First-principles data

CuH2N (I-4), 2 GPa by r²SCAN → atomic volume 10 Å³/atom
WVN2 (P4/mmm), in the unit cell of ZrVN2 by GGA-PBEsol (remark: doubtful) → spin polarisation in the vicinity of the Fermi level 24.37 %, maximum site-projected spin moment 1.126 Bohr magnetons
La2OSe2 (P21/c), -0.8% biaxial strain in the (001) plane by GGA-PBEsol → theoretical direct band gap 2.094 eV
Zr3Ni3Sb4 (I-43d), at 5 GPa by PET-OMAD-S (machine-learned potential) → atomic volume 18 Å³/atom [experiment: Zr3Ni3Sb4 (I-43d) at ambient pressure: volume 18.60 Å³/atom (295 K, diffraction)]
MgP2ZrS6, two-dimensional crystal by HSEsol (remark: doubtful: this k-mesh is coarse for a metal) → work function 4.2 eV
TaAsF (P3m1) by PBE+D3(BJ) → theoretical density 9.466 g cm⁻³, mean distance to the closest neighbouring atom 2.414 angstrom, lattice parameter a 2.895 angstrom, mean As-site bond distance (CN = 3) 2.759 angstrom
AlB5N6 (Amm2), at 3 GPa by DFT-LDA (remark: doubtful) → hole effective mass mh* harmonically averaged over directions 1.148 m_e
MgHgSeTe (P3m1) by GGA-PBE → E_form -0.6 eV/atom
Li2PdIn (F-43m), [111] axis strained uniaxially by +1% by GGA-PBE → theoretical electronic band gap 0.0 eV
W3Nb (P2/m) by PET-OMAD-S (machine-learned potential) → K0 258 GPa
α-quartz GeO2 (P3221) by GGA-PBE → theoretical electronic band gap 3.2 eV [experiment: band gap 6.6 eV (hexagonal, quartz type)]
iron dibromide, two-dimensional crystal, both in-plane lattice constants changed by +4% by HSE (remark: doubtful: this k-mesh is coarse for a metal) → work function 5.5 eV
NaMgF3 (Cmcm), started as Cmcm by r²SCAN+rVV10 → atomic volume 11 Å³/atom [experiment: NaMgF3 (Pnma): volume 11.23 Å³/atom (225 K, diffraction)]
Ba2Cu2PSb (P-6m2), +3% (0001) biaxial strain, out-of-plane dimension fixed by GGA-PBE (remark: doubtful) → density of states within about 0.2 eV of the Fermi energy 0.175 states/eV per atom
SiGe2N4 (P21/m) by MACE-MPA-0 (machine-learned potential) → atomic volume 12 Å³/atom
ordered Hf0.25Ti0.75O2 (C222) by HSE → theoretical electronic band gap 3.7 eV
TaMo3C4 (Pm-3m) by SevenNet-0 (machine-learned potential) → lowest ω_opt(Γ) (< 0 if imaginary) -133.1 cm⁻¹
MoC (F-43m) by WC+SOC → density of states within about 0.2 eV of the Fermi energy 0.609 states/eV per atom, Fermi-surface average of vF 3.708 10⁵ m/s
TaW2ReSe8 (P-6m2) by PBE+D3(BJ) → E_form -0.5 eV/atom
CrSn2 (Fddd) by GGA-PBEsol (remark: not the ground state; doubtful: it includes the strain energy of another functional's geometry) → E_form 0.1 eV/atom
InSbSe2Te, two-dimensional crystal by GGA-PBE (remark: doubtful) → CBM depth below vacuum 5.0 eV
MgH2SO5 (C2/c) by GGA-PBEsol → lattice parameter a 6.680 angstrom, lattice parameter b 7.897 angstrom, length of lattice vector c 7.532 angstrom, theoretical density 2.570 g cm⁻³, mean distance to the closest neighbouring atom 1.385 angstrom, β (conventional cell) 115.8 ° [experiment: a = 6.915, b = 7.628, c = 7.643 Å (monoclinic kieserite type (alpha), single crystal, 293 K, C2/c setting, single-crystal XRD, on the paper's own axes), density 2.571 g/cm³ (kieserite, measured specific gravity)]
NaLiV2Se4 (P2/m), [001] axis strained uniaxially by +1.5% by PW91 → net magnetization 0.5 μ_B/atom
NaBiSn2O6 (P4mm) by GGA-PBE → hole effective mass mh* harmonically averaged over directions 1.074 m_e